Calculated properties

DFT-PBEsol predicts that Sn2SiGeO8 (Immm) (remark: doubtful: it includes the strain energy of another functional's geometry) has an enthalpy of mixing ΔH_mix from the Cmmm end members SnSiO₄ and SnGeO₄ of 2.781 meV per atom.
DFT-PBEsol predicts that the (110) surface of zinc-blende aluminum phosphide (F-43m) (17.5 Å film) (remark: doubtful: it includes the strain energy of another functional's geometry) has a γ_surf of 1.00 J m⁻².
PET-OMAD-S+D3(BJ) (machine-learned potential) gives trigonal Mg1 S2 Se1 Zn2 (P3m1) a Voigt–Reuss–Hill shear modulus of 23.21 GPa, a VRH Young's modulus of 62.54 GPa, an elastic stiffness constant C11 of 107.9 GPa, an elastic stiffness constant C12 of 51.07 GPa, an elastic stiffness constant C13 of 43.89 GPa and an elastic stiffness constant C33 of 119.5 GPa.
DFT-PBE gives a (001)-cut slab of Mg2 O3 Zn1 (about 9 Å thick ({110} on the underlying cubic axes), with Cd for the outermost Mg) a CBM depth below vacuum of 4.28 eV.
LAK gives the point defect As_Ga× in trigonal As2 Ga1 In2 Sb1 (P3m1) (24-atom cell) (remark: doubtful) a near-Fermi-level density of states (DOS, window half-width ≈ 0.4 eV) of 0.069 states/eV per atom.
DFT-HSE06 predicts that the (11-20) surface of rhombohedral ordered Ga₀.₅Al₁.₅O₃ (R-3) (9.8 Å film) has an E_vac − E_VBM of 8.96 eV.
DFT-r2SCAN predicts that the (100) surface of monoclinic Al5 Ga1 (C2/m) (18.1 Å film) (remark: doubtful: it includes the strain energy of another functional's geometry) has a γ_surf of 1.07 J m⁻².
DFT-PBE gives In substituting for Pb in galena (PbS) (Fm-3m) (12.5% In) a calculated E_LUMO − E_HOMO of 0.000 eV.
r²SCAN+rVV10 gives orthorhombic Al8 Co1 Cu4 Ni1 Pt2 (Fmm2) a calculated bandgap of 0.00 eV.
DFT-r2SCAN gives rhombohedral Hf1 N5 Ti1 Zr3 (R3m) a near-Fermi-level density of states (DOS, window half-width ≈ 0.4 eV) of 0.340 states/eV per atom.
rigid-ion Morse (force field) predicts that the (100) surface of rutile germanium dioxide (11.1 Å film) has a γ_surf of 2.10 J m⁻².
DFT (LDA) gives the point defect Co_Ag (site 1 of 2) in 4H hexagonal silver (1 in 36) a total magnetization of the cell of 1.466 μB and a largest atomic spin magnetic moment of 1.442 μB.
PW91 predicts that the (0001) surface of tistarite (titanium(III) oxide) (9.3 Å film) has a near-Fermi-level density of states (DOS, window half-width ≈ 0.2 eV) of 1.046 states/eV per atom.
SCAN gives the point defect Ga_C in cubic carbon (Ia-3) (1 in 32) a total magnetization of the cell of 1 μB and a largest atomic spin magnetic moment of 0.229 μB.
non-SCC DFTB (tight binding) predicts that α-cristobalite silica has a mean atomic volume of 13.5 Å^3/atom. In experiments on SiO2 (P43212), the volume is 14.40 Å³/atom (338 K, diffraction).
PW91 predicts that the (11-20) surface of WC-type molybdenum phosphide (8.1 Å film) (remark: doubtful: it includes the strain energy of another functional's geometry) has a γ_surf of 2.39 J m⁻².
DFT (LDA) gives the (010) surface of orthorhombic ordered Sc₀.₅Al₀.₅N (Pna2₁) (3.4 Å film) a CBM depth below vacuum of 2.18 eV.
PET-OMAD-S (machine-learned potential) gives the point defect Mo_W× in tetragonal ordered W₀.₅Mo₀.₅O₃ (P4mm) (32-atom cell, from the pure elements) a ΔEf of 0.91 eV.
DFT-PBE gives monoclinic Al3 In5 N4 P4 (Cm) (remark: doubtful: it includes the strain energy of another functional's geometry) a formation enthalpy of -0.20 eV/atom.
DFT-PBEsol predicts that the (0001) surface of corundum-type indium oxide (R-3c) (9.7 Å film) has a CBM depth below vacuum of 5.18 eV. When In2O3 (Ia-3) is measured, the electron affinity is 4.3 eV.
MACE-MPA-0+D3(BJ) (machine-learned potential) gives the point defect V_Nb× (next to 4 As and 2 P) in monoclinic As1 Nb1 P1 Ta1 (Cm) (36-atom cell, from the pure elements) a ΔEf of 2.83 eV.
DFT-PBE predicts that tetragonal Ag1 Al2 Co1 (P4/mmm) (under -2.4% of biaxial strain in the (001) plane (on the ordered crystal's own axes)) has a near-Fermi-level density of states (DOS, window half-width ≈ 0.4 eV) of 0.389 states/eV per atom, a spin polarisation near the Fermi level of 12.73 % and a largest atomic spin magnetic moment of 0.411 μB.
DFT-PBE gives the (110) surface of niobium (14.0 Å film) an average nearest-neighbor distance ⟨dNN⟩ of 2.806 Å, a slab thickness between the outermost nuclei of 11.49 Å and a minimum atomic pair distance r_min of 2.786 Å.
DFT-PBE predicts that a (010)-cut slab of Co1 Fe2 (about 8 Å thick ({110} on the underlying cubic axes), with Al for the outermost Fe) has a near-Fermi-level density of states (DOS, window half-width ≈ 0.2 eV) of 0.705 states/eV per atom, a spin polarisation near the Fermi level of -34.30 % and a largest atomic spin magnetic moment of 2.455 μB.
DFT-HSE06 gives Se substituting for As (site 1 of 2) in Al7P2As2Sb3 (Cm) (1 in 6) (remark: doubtful) a total magnetization of the cell of 1 μB.
DFT-HSE06 gives tetragonal B4 C4 Ca1 Pb1 (I422) (remark: doubtful: it includes the strain energy of another functional's geometry) an enthalpy of mixing ΔH_mix from the I4/mcm end members CaB₂C₂ and PbB₂C₂ of 15.87 meV per atom.
DFT-HSE06 gives HfZrO4 (Pc) a calculated bandgap of 5.38 eV.
r²SCAN+D3(BJ) predicts that the point defect Bi_Te (site 3 of 8) in monoclinic Mo3 Te8 Ti1 (Pm) (6.25% Bi) has a unit-cell parameter a of 6.454 Å, a lattice constant b of 3.473 Å, a lattice parameter c of 13.59 Å, an average distance from the dopant site to its 3 nearest neighbors of 2.904 Å and a change in average atomic volume of 0.314 %.
DFT-PBE predicts that a (111)-cut slab of tin (about 8 Å thick, with Sb for the outermost Sn) has a calculated bandgap of 0.00 eV.
r²SCAN+rVV10 predicts that the (110) surface of NaCl-type tin selenide (18.9 Å film) (remark: doubtful: it includes the strain energy of another functional's geometry) has a γ_surf of 0.48 J m⁻².
DFT-PBE predicts that the point defect V_N× in tetragonal C1 Hf2 N2 Ti1 (I4/mmm) (30-atom cell) has a near-Fermi-level density of states (DOS, window half-width ≈ 0.4 eV) of 0.290 states/eV per atom.
DFT-r2SCAN gives monoclinic Bi1 Ge1 Sb1 Te4 (Cm) a directionally averaged hole effective mass (harmonic mean) of 0.373 mₑ.